Simulation summary

| Crystal | Symmetry | Case | Theory | Result | lab value |
|---|---|---|---|---|---|
| monoclinic Cs2S5 | C2/m | - | hybrid DFT (HSE06) | average volume per atom 30.4 Å^3/atom | Cs2S5 (P212121): volume 31.99 Å³/atom (diffraction) |
| tetragonal Ge2Ni2PdW | P4mm | [110]–[001] shear strain: +3.38% | optPBE-vdW | density of states N(E) averaged over approximately EF ± 0.2 eV 0.766 states/eV per atom | - |
| monoclinic As2Ga3InN2 | Cm | at p = 3 GPa | hybrid DFT (HSE06) | computed VBM–CBM gap 0.00 eV | - |
| tetragonal GeHfNiSi | P4/nmm | - | MACE-MPA-0 (machine-learned potential) | c44 100.1 GPa; polycrystalline Poisson's ratio ν (Hill average) 0.240; polycrystalline longitudinal elastic wave velocity vl 5.044 km s⁻¹; transverse wave speed cT in a polycrystalline solid 2.950 km s⁻¹; ΘD (elastic) 390.2 K | - |